DFT results

Ge3Si3N8 (space group Pm), +2% biaxial strain in the (010) plane by GGA-PBEsol -> cell length a 7.975 Å, length of lattice vector b 2.970 Å, unit-cell parameter c 7.985 Å, crystal density 4.182 g/cm^3, average nearest-neighbour interatomic distance 1.780 Å, smallest first-neighbour distance of nitrogen 1.755 Å
wurtzite magnesium telluride, uniaxial strain ε = +2.4% along [0001] by GGA-PBE -> cell length a 4.577 Å, unit-cell parameter c 7.681 Å, crystal density 3.621 g/cm^3, average nearest-neighbour interatomic distance 2.822 Å, smallest first-neighbour distance of tellurium 2.822 Å, distance from tellurium to the furthest atom in its first coordination sphere 2.850 Å [expt.: unstrained MgTe (P63mc): a = 4.54, c = 7.395 Å; unstrained MgTe (β, wurtzite, P63mc): density 3.81 g/cm³]
Si2N2O (space group Imm2) by GGA-PBE -> cell length a 2.916 Å, length of lattice vector b 8.889 Å, unit-cell parameter c 4.738 Å, crystal density 2.710 g/cm^3, average nearest-neighbour interatomic distance 1.677 Å [expt.: Si2N2O (sinoite, Cmc21): density 2.84 g/cm³]
PbSi9 (space group R3m), 6 GPa by GGA-PBE -> cell length a 3.859 Å, unit-cell parameter c 47.98 Å, crystal density 3.702 g/cm^3, average nearest-neighbour interatomic distance 2.342 Å, smallest first-neighbour distance of silicon 2.297 Å, distance from silicon to the furthest atom in its first coordination sphere 2.609 Å
Sr2RuSnO6 (space group C2/m), +1% isotropic strain within the (100) plane by GGA-PBE -> cell length a 9.834 Å, length of lattice vector b 5.741 Å, unit-cell parameter c 5.829 Å, crystal density 6.103 g/cm^3, average nearest-neighbour interatomic distance 2.127 Å, smallest first-neighbour distance of oxygen 2.025 Å
Pt3S2Se4 (space group C2/m) by PBE+D3(BJ) -> cell length a 11.55 Å, length of lattice vector b 3.703 Å, unit-cell parameter c 8.084 Å, crystal density 9.292 g/cm^3, average nearest-neighbour interatomic distance 2.452 Å, β (conventional cell) 93.97 deg
wurtzite BeTe (space group P63mc), +1.5% biaxial strain in the (0001) plane by GGA-PBE -> cell length a 4.051 Å, unit-cell parameter c 6.556 Å, crystal density 4.870 g/cm^3, average nearest-neighbour interatomic distance 2.464 Å, smallest first-neighbour distance of tellurium 2.464 Å, distance from tellurium to the furthest atom in its first coordination sphere 2.476 Å [expt.: unstrained BeTe (F-43m): density 5.09 g/cm³]
Pr3Co4Si4 (space group Immm) by GGA-PBE -> cell length a 4.173 Å, length of lattice vector b 6.649 Å, unit-cell parameter c 13.69 Å